First-principles data

According to rev-vdW-DF2, Ni3Cu3Sn2 (space group R3m, no. 160) has a density of states within about 0.2 eV of the Fermi level of 0.448 states/eV per atom.
At the DFT-PBE level, NiMn (space group R-3m, no. 166) shows a density of states within about 0.2 eV of the Fermi level of 1.710 states/eV per atom, a mean Fermi velocity of 2.755 10⁵ m/s and a largest spin moment on one atom of 0.535 μB.
At the DFT (LDA) level, V6PtSi (space group Pm-3) shows a theoretical band gap of 0.00 eV.
According to DFT-PBE, InGaO3 (space group Cm, no. 8) ([010] axis strained by +2%, remaining dimensions unchanged) has an energy relative to the unstrained cell of 3.196 meV/atom and a uniaxial stress, positive in tension of 4.272 GPa.
According to DFT-PBEsol, Hf2Ti2CN (space group Pm) has a density of states within about 0.2 eV of the Fermi level of 0.562 states/eV per atom.
According to r2SCAN+rVV10, TaGe2Sb (space group R3m, no. 160) (biaxial ε_∥ = +2%, (0001) plane) has a density of states within about 0.2 eV of the Fermi level of 0.510 states/eV per atom, a mean Fermi velocity of 3.606 10⁵ m/s, an energy relative to the unstrained cell of 6.916 meV/atom and a mean in-plane stress, positive in tension of 2.615 GPa.
At the SevenNet-l3i5 (machine-learned potential) level, IrCo3Si4 (space group R3, no. 146) shows an elastic constant C44 of 62.59 GPa.
According to SevenNet-0 (machine-learned potential), delafossite YCuO2 (space group R-3m, no. 166) (+1% axial strain in the [0001] direction) (remark: without LO-TO splitting) has a top optical phonon of 677 cm⁻¹.
Measurements on CdGa2Se4 (I-4) find a volume of 25.28 Å³/atom (diffraction). According to PET-OMat-S+D3(BJ) (machine-learned potential), defect chalcopyrite CdGa2Se4 (space group I-4, no. 82) has a volume of 25.6 Å³ per atom.
At the PBE+D3(BJ) level, ordered AuGaS1.5Se0.5 (space group P3m1, no. 156) (using the In2Ga2S3Se cell parameters) shows a theoretical band gap of 0.00 eV.
At the DFT (LDA) level, GeSiCSn (space group R3m, no. 160) (+1% axial strain in the [0001] direction) shows a density of states within about 0.2 eV of the Fermi level of 0.040 states/eV per atom, an energy relative to the unstrained cell of 1.281 meV/atom and a uniaxial stress, positive in tension of 2.256 GPa.
At the PBE+D3(BJ) level, SnSSe (space group P6_3mc, no. 186) shows a density of states within about 0.2 eV of the Fermi level of 0.383 states/eV per atom.
According to DFT-PBEsol, a two-dimensional crystal of Mo2ReS3Se3 (-0.75% equibiaxial in-plane strain) has an energy relative to the unstrained cell of 0.958 meV/atom and a mean in-plane stress, positive in tension of -0.368 N/m.
At the DFT-PBEsol level, ordered TiW0.5Mo0.5Si2 (space group Pmm2, no. 25) shows a volume of 14.3 Å³ per atom.
According to DFT-PBEsol, Ag2PbAsI (space group P3m1, no. 156) has a lowest optical phonon at the zone centre (negative if imaginary) of 29.57 cm⁻¹.
At the DFT-PBEsol level, Fe7Pt8Ni (space group Cmmm, no. 65) (under 16 GPa) shows a density of states within about 0.4 eV of the Fermi level of 0.899 states/eV per atom, a spin polarisation near the Fermi level of -21.56 % and a largest spin moment on one atom of 2.788 μB.
According to PBEsol+D3, MgO (+1% axial strain in the [111] direction) has a mean electron mass of 0.33 electron masses.
At the PET-MAD-S 1.6 (machine-learned potential) level, ordered Ga0.5Al1.5BP3 (space group Cm, no. 8) shows a shear modulus (Hill average) of 67.75 GPa, a Young's modulus (Hill average) of 165.1 GPa, a Poisson's ratio (Hill average) of 0.218, a Vickers hardness (empirical estimate) of 10.23 GPa, a longitudinal speed of sound in a polycrystal of 8.103 km/s and a transverse speed of sound in a polycrystal of 4.864 km/s.
According to DFT-PBEsol, Na3LiZn2S4 (space group Imm2) (remark: doubtful) has a hole mass (harmonic mean over directions) of 1.125 m_e.
At the SevenNet-l3i5 (machine-learned potential) level, ordered Mg0.5Cd0.25Zn0.25Se (space group P4/mmm, no. 123) (remark: without LO-TO splitting) shows a top optical phonon of 184 cm⁻¹.
When SrCu2Ga (R-3m) is measured, the volume is 20.96 Å³/atom (diffraction). At the DFT-r2SCAN level, SrCu2Ga (space group R-3m, no. 166) shows a volume of 20.8 Å³ per atom.
As measured, ZrSi (orthorhombic) has a formation enthalpy of -35.4 kcal/mol. According to DFT-PBE, ZrSi (space group Cmcm, no. 63) has an energy of formation of -0.50 eV per atom.
At the DFT-PBE level, InAlTe3 (space group P6_3/mmc, no. 194) shows a lowest optical phonon at the zone centre (negative if imaginary) of -78.51 cm⁻¹.
According to DFT-PBEsol, InPGe (space group P6_3/mmc, no. 194) has an energy of formation of 0.28 eV per atom.
According to rigid-ion Morse (force field), theta-Al2O3 (space group C2/m) (+3.38% shear strain between [001] and [010]) has an energy relative to the unstrained cell of 2.192 meV/atom and a shear stress of 2.320 GPa.
According to DFT (LDA), ordered YSc0.5In0.5N2 (space group Cm, no. 8) (-2.25% axial strain in the [100] direction) has a mean electron mass of 0.36 electron masses.
According to DFT-PBE, SnSi2O6 (space group C222, no. 21) ((100) plane strained biaxially by +3%, remaining dimensions unchanged) has an energy relative to the unstrained cell of 15.63 meV/atom and a mean in-plane stress, positive in tension of 5.259 GPa.
According to RPBE+D3, AlB3As4 (space group P-43m, no. 215) (biaxial ε_∥ = -4.5%, (001) plane) has a theoretical smallest direct gap of 0.520 eV.
According to MACE-MPA-0 (machine-learned potential), WSeO6 (space group P4mm) (remark: without LO-TO splitting) has a top optical phonon of 905 cm⁻¹.
According to SevenNet-l3i5 (machine-learned potential), AuInO2 (space group P4mm) (remark: doubtful: it includes the strain energy of another functional's geometry) has an energy of formation of -0.26 eV per atom.
According to SevenNet-l3i5 (machine-learned potential), KMoS2 (space group P-1, no. 2) (-2% axial strain in the [100] direction) has a volume of 19.7 Å³ per atom.
At the DFT-PBE level, VNBr (space group Cmmm, no. 65) (using the TaNBr cell parameters) shows a mean distance to the nearest neighbour of 2.208 Å and a mean distance from the V site to its first shell of neighbours of 2.070 Å.